DFT results

| formula | symmetry | system | observed | functional | mean atomic volume [A^3/atom] |
|---|---|---|---|---|---|
| TiWO$_5$ | I4mm | - | - | r2SCAN | 17.4 |
| AlSc$_3$O$_6$ | R3 | ε_[0001] = +1.5%, uniaxial | - | PBE | 11.1 |
| 4H-Ge | P6$_3$/mmc | - | Ge (Fd-3m): volume = 22.64 Å³/atom (298 K, diffraction) | CHGNet 0.3.0 (machine-learned potential) | 23.8 |
| CaLa$_2$SnO$_6$ | R$\bar{3}$ | - | - | PBE | 15.0 |
| Hf$_2$WSiO$_8$ | R3m | - | - | r2SCAN | 25.4 |
| Cs$_2$Ge$_2$Cl$_3$I$_3$ | P$\bar{4}$m2 | - | - | PBE | 37.7 |
| Pb$_2$GeSe$_3$ | P$\bar{3}$m1 | biaxially strained by +0.5% in the (10$\bar{1}$0) plane | - | PBE | 27.9 |
| GeC | Cm | ε_[010] = -1.2%, uniaxial | - | PET-OMAD-S (machine-learned potential) | 12.2 |
| Te | Pm$\bar{3}$m | ε_[110] = -1%, uniaxial | unstrained Te (P3221): volume = 33.77 Å³/atom (diffraction) | PET-OMat-S (machine-learned potential) | 32.8 |
| MgZnTe$_2$ | P3m1 | biaxially strained by +1.2% in the (0001) plane | - | PBEsol | 31.0 |
| CaCdO$_2$ | P4/mmm | - | - | LDA | 12.8 |
| WAl$_5$ | P6$_3$22 | ε_[0001] = -0.8%, uniaxial | - | EAM (force field) | 16.8 |